Bi24RhS48Sb7 (space group P1, no. 1) by r²SCAN+rVV10 → mean atomic volume 26.0 Å³ per atom
Li2HfMoO6 (space group Pc) by r²SCAN → mean atomic volume 11.0 Å³ per atom
BHf4N3 (space group Pm-3m, no. 221) by r²SCAN+rVV10 → mean atomic volume 12.0 Å³ per atom
MoN4Sc3 (space group C2/m, no. 12) by r²SCAN → mean atomic volume 10.9 Å³ per atom
InN4PZn2 (space group I-4, no. 82) by HSE06 → mean atomic volume 11.6 Å³ per atom
La8O24SbSc7 (space group P-1, no. 2) by HSE06 → mean atomic volume 13.6 Å³ per atom
V2O3 (space group Ia-3) by HSE06 → mean atomic volume 10.3 Å³ per atom [measured: V2O3 (R-3c): volume = 9.86 Å³/atom (diffraction)]
SrLaAl3O7 (space group Cmm2) by r²SCAN → mean atomic volume 13.6 Å³ per atom